Calculated properties

compound; space group; case; functional; remark; result; lab value
ZrRu3C; No. 221; +4.5% shear strain between [001] and [110]; SCAN; -; "DOS within ~0.2 eV of EF 0.270 states/eV per atom; strain energy per atom 13.09 meV/atom; τ 6.910 GPa"; -
HfTiZr2O8; No. 111; -1.5% uniaxial strain along [001]; PBEsol; doubtful; me* 1.95 m_0; -
CsCl-type CsAu; Pm-3m; at 4 GPa; r2SCAN; -; harmonic mean of the directional hole effective masses 0.114 m_0; -
WOS; Cmmm; +2% uniaxial strain along [100]; PBEsol; -; "DOS within ~0.2 eV of EF 0.324 states/eV per atom; strain energy per atom 7.059 meV/atom; applied uniaxial stress (σ > 0 for tension) 8.283 GPa"; -
HfMoN2; No. 187; -; r2SCAN; -; "DOS within ~0.2 eV of EF 0.416 states/eV per atom; mean Fermi speed 4.756 10⁵ m/s"; -
PbCd2Te3; No. 44; -; HSE06; -; theoretical minimum direct band gap 2.158 eV; -
ZnGePAs; I212121; +2% uniaxial strain along [010], other dimensions held; SevenNet-l3i5 (machine-learned potential); -; "strain energy per atom 2.575 meV/atom; applied uniaxial stress (σ > 0 for tension) 1.873 GPa"; -
Au2AsPO8; No. 5; -; PBEsol+D3(BJ); doubtful: it includes the strain energy of another functional's geometry; formation energy per atom -0.9 eV/atom; -
K4ZnSb2; No. 20; -; PET-OMat-S (machine-learned potential); -; formation energy per atom -0.4 eV/atom; -
Sr2CaMoO6; No. 225; at 4 GPa; PBE; doubtful; harmonic mean of the directional hole effective masses 1.509 m_0; -
ZrN; P-6m2; -; PBEsol; -; "ρ 7.281 g/cc; average nearest-neighbor distance ⟨dNN⟩ 2.298 Å; lattice parameter a 3.099 Å; unit cell dimension c 2.886 Å; shortest Zr–X distance (X any atom) 2.298 Å"; ZrN (Fm-3m): density = 7.32 g/cm³ (theoretical density)
SrCa2F6; P-3m1; -; PBE; -; minimum optical phonon frequency ω_min at the Γ point (imaginary modes negative) 96.33 1/cm; -
Ta2O5; Cmmm; +1% biaxial strain in the (001) plane; PBEsol; -; "lattice parameter a 3.884 Å; lattice parameter b 13.15 Å; unit cell dimension c 3.861 Å; ρ 7.443 g/cc; average nearest-neighbor distance ⟨dNN⟩ 1.949 Å; minimum distance from Ta to its nearest neighbors 1.921 Å"; unstrained Ta2O5 (rhombic): density = 8.2 g/cm³
AuCu2; No. 164; -2% uniaxial strain along [0001]; LDA; -; average Poisson strain 0.663 %; -
MoMnB4; No. 47; -; r2SCAN; -; "DOS within ~0.4 eV of EF 0.381 states/eV per atom; maximum site-projected spin moment 2.978 μB"; -
TiNbGe2; No. 65; at 10 GPa; r2SCAN; -; "distance from titanium to the furthest atom in its first coordination sphere 2.549 Å; ΔV/V -6.194 %"; -
WMoGeSi3; No. 99; -1% biaxial strain in the (001) plane; r2SCAN; -; "lattice parameter a 3.205 Å; unit cell dimension c 7.940 Å; ρ 8.890 g/cc; average nearest-neighbor distance ⟨dNN⟩ 2.596 Å; minimum distance from Si to its nearest neighbors 2.567 Å; distance from silicon to the furthest atom in its first coordination sphere 2.776 Å"; -
Ga4AlPAs4; R3m; -; PBEsol; -; theoretical minimum direct band gap 0.791 eV; -
YScGaN3; No. 107; on the lattice of YScInN3; PBEsol0; -; theoretical band gap 1.8 eV; -
SnO; Cmc21; at 4 GPa; rev-vdW-DF2; -; theoretical band gap 1.0 eV; SnO (P4/nmm) at ambient pressure: band gap = 0.7 eV
BaSrZr2O6; No. 123; +2.4% uniaxial strain along [001]; rigid-ion Morse (force field); -; average volume per atom 15 Å^3/atom; -
MgZn3O4; No. 123; -; rev-vdW-DF2; -; theoretical band gap 1.4 eV; MgZn3O4 (alloy, P63mc): band gap = 3.83 eV (film, optical absorption)
In2PSb; No. 160; +2% biaxial strain in the (0001) plane; PBE; -; "strain energy per atom 6.925 meV/atom; half-trace of the in-plane stress tensor (compression negative) 1.729 GPa"; -
RuCoTi2Si8; No. 10; -; PBE; -; DOS within ~0.4 eV of EF 0.411 states/eV per atom; -
Fe4SbAs; No. 99; -; PET-OMat-S (machine-learned potential); -; compression modulus 106 GPa; -
VN; No. 194; -0.5% biaxial strain in the (0001) plane; PBEsol; -; theoretical band gap 0.0 eV; unstrained VN (NaCl type, Fm-3m): band gap = 0 eV (a metal, no gap)
NbWCo6; No. 187; spins ferromagnetic; r2SCAN; -; "DOS within ~0.2 eV of EF 0.437 states/eV per atom; spin polarization around the Fermi energy -31.37 %; maximum site-projected spin moment 0.731 μB"; -
SnSiO4; No. 51; at 6 GPa; HSE06@PBE; -; theoretical minimum direct band gap 4.546 eV; -
PtNiSi2; Pmc21; -; PET-OMAD-S (machine-learned potential); -; average volume per atom 13 Å^3/atom; -
Pb2TiSnO6; P4/mmm; P4/mmm order with 67% unlike pairs; PET-MAD-S 1.6 (machine-learned potential); -; energy relative to the Fm-3m ordering 7.624 meV/atom; -
zinc-blende GaSb; F-43m; -; LDA; -; compression modulus 53 GPa; bulk modulus = 57 GPa (zincblende)
CuO; P42/mmc; on the lattice of AgO; LDA; without LO-TO splitting; highest optical phonon frequency at Γ 347 1/cm; unstrained CuO (monoclinic tenorite, C2/c): highest zone-centre phonon = 633.5 cm⁻¹ (powder, in situ Raman)